Calculated properties

Task: estimate the r2SCAN+rVV10 result for Se3Ti [P2_1/m, No. 11].
Answer: ΔEf -0.97 eV/atom

Q: What does DFT-r2SCAN give for Na2OsO5 [C2/c] (no spin)?
A: The density ρ is 4.52 g/cc and the cohesive energy of the solid is 4.38 eV/atom.

Q: What does DFT-HSE06 give for Cl6GdNa2Tl [R-3, No. 148]?
A: The theoretical bandgap is 5.34 eV.

Task: estimate the r2SCAN+rVV10 result for Ti6AlSn [P-6m2].
Answer: shear modulus μ 40 GPa and elastic modulus 108 GPa

Q: What does r2SCAN+rVV10 give for a (10-1) slab of OsTe2Th3 [C2/m, No. 12]?
A: The specific surface energy is 0.98 J m⁻².

Q: What does r2SCAN+rVV10 give for BiCuSe [Pnma]?
A: The density ρ is 7.53 g/cc, the decomposition energy (negative if stable) is 133 meV per atom, the cohesive energy of the solid is 3.24 eV/atom and the density of states at the Fermi level is 0.04 per eV per atom.

Q: What does DFT-r2SCAN give for a (211) slab of Bi2SnZn [I-42d, No. 122]?
A: The specific surface energy is 0.40 J m⁻².

Q: What does DFT-r2SCAN give for AsSc4Se2 [Cmcm, No. 63]?
A: The density ρ is 4.67 g/cc, the decomposition energy (negative if stable) is 86 meV per atom, the cohesive energy of the solid is 4.88 eV/atom and the density of states at the Fermi level is 0.67 per eV per atom.

Q: What does DFT-r2SCAN give for the (100) surface of δ′-Ti2N [I41/amd]?
A: The adsorption energy of the undissociated H2O molecule with the r²SCAN meta-GGA is -0.80 eV.

Task: estimate the DFT-r2SCAN result for BiCu72Si23 [P-6m2, No. 187].
Answer: magnetic moment per atom 0.00 Bohr magnetons per atom

Task: estimate the DFT-r2SCAN result for a neutral vacant nitrogen site (VN) in Mn2N3Na [Cmc2_1, No. 36] (N-rich).
Answer: formation energy 1.22 eV

Q: What does DFT-r2SCAN give for V at infinite dilution in C4Hf8N [R-3m, No. 166]?
A: The ΔH_sol(V on Hf site) is 0.78 eV, the ΔH_sol(V on Hf site) at saturation is 0.86 eV and the misfit volume of substitutional vanadium on the hafnium sublattice is -5.3 Å^3.

Q: What does DFT-r2SCAN give for Ag2In2S5Zn [Cm, No. 8]?
A: The density ρ is 4.74 g/cc, the decomposition energy (negative if stable) is 21 meV per atom and the cohesive energy of the solid is 3.30 eV/atom.

Q: What does DFT-r2SCAN give for δ-Ga3Ni5?
A: The ΔEf is -0.36 eV/atom.

Task: estimate the RPBE result for a (010) slab of C2CoNd [Cc, No. 9].
Answer: RPBE E_ads(NH3, molecular) -0.53 eV

Q: What does DFT-HSE06 give for Cr2MgS4 [Fd-3m, No. 227]?
A: The theoretical bandgap is 2.41 eV.

Task: estimate the DFT-HSE06 result for Bi2O9Sn3 [P6_3/m, No. 176].
Answer: magnetic moment per atom 0.00 Bohr magnetons per atom

Task: estimate the r2SCAN+rVV10 result for AgScSe2 [P2_12_12_1, No. 19].
Answer: ΔEf -1.26 eV/atom

Q: What does r2SCAN+rVV10 give for MnS4Y2 [Cmc2_1, No. 36]?
A: The magnetic moment per atom is 0.00 Bohr magnetons per atom.

Task: estimate the DFT-HSE06 result for Ag4O4Si [P4_2/n, No. 86].
Answer: cell volume per atom 15.2 Å3/atom
When it is measured, the volume is 14.75 Å³/atom (diffraction).

Q: What does DFT-r2SCAN give for CeNi3Zn2 [P6/mmm, No. 191]?
A: The density ρ is 8.31 g/cc, the decomposition energy (negative if stable) is 30 meV per atom, the cohesive energy of the solid is 3.80 eV/atom and the density of states at the Fermi level is 0.56 per eV per atom.

Q: What does PET-MAD, anharmonic (SCPH), on a structure that the potential relaxed and DFT didn't give for Al2Ba6O10 [I4/m, No. 87] (temperature: 300)?
A: The lowest static phonon frequency in the supercell at room temperature (SCPH, machine-learned potential) is 27 1/cm, the static frequency of the softest cell-doubling mode at room temperature (SCPH, machine-learned potential) is 34 1/cm, the σ^A (300 K, SCPH, MLIP, incl. zero-point motion) is 0.24, the F_vib(300 K, SCPH, MLIP) is 11.4 meV per atom, the dynamical stabilization temperature (SCPH, machine-learned potential) is 0.0 K and the anharmonicity measure σ^A at room temperature without zero-point motion (SCPH, machine-learned potential) is 0.23.

Task: estimate the DFT-r2SCAN result for B1 NZr.
Answer: density ρ 7.25 g/cc, decomposition energy (negative if stable) 16 meV per atom, cohesive energy of the solid 7.17 eV/atom and density of states at the Fermi level 0.32 per eV per atom
When it is measured, the density is 7.3 g/cm³ (rocksalt, X-ray density) and the cohesive energy is 335 kcal/mol.

Q: What does DFT-r2SCAN give for a (33-1) slab of C12Cd11N24Pt [C2/m, No. 12]?
A: The ionization potential (IP) is 4.39 eV.

Q: What does DFT-r2SCAN give for AgAlHg2Te4 [I-42m, No. 121]?
A: The ε∞ (r2SCAN) is 10.51.

Q: What does DFT-r2SCAN give for KAlSe2 [I4/mcm]?
A: The magnetic moment per atom is 0.00 Bohr magnetons per atom.

Q: What does DFT-r2SCAN give for O28Ta8VZn7 [P1, No. 1]?
A: The theoretical bandgap is 0.56 eV.

Q: What does r2SCAN+rVV10 give for InSb-IV [Cmcm]?
A: The shear modulus μ is 21 GPa and the elastic modulus is 55 GPa.
As measured, InSb (F-43m) has a shear modulus of 23 GPa (isotropic average). As measured, InSb (zincblende, F-43m) has a Young's modulus of 61.9 GPa (isotropic polycrystal average).

Q: What does DFT-r2SCAN give for Al2C2NbTi3 [P3m1, No. 156]?
A: The shear modulus μ is 125 GPa and the elastic modulus is 297 GPa.

Task: estimate the DFT-r2SCAN result for CaGa4Mg2 [C2/c, No. 15].
Answer: density ρ 4.20 g/cc, decomposition energy (negative if stable) 38 meV per atom, cohesive energy of the solid 2.73 eV/atom and density of states at the Fermi level 0.32 per eV per atom

Task: estimate the r2SCAN+rVV10 result for a (210) slab of CTh3Tl [Pm-3m, No. 221].
Answer: work function 3.09 eV

Q: What does DFT-r2SCAN give for rhombohedral Bi2Te3 [R-3m]?
A: The electronic dielectric constant is 22.88.
In the lab, it shows an electronic permittivity of 50 (single crystal, along c, infrared optics).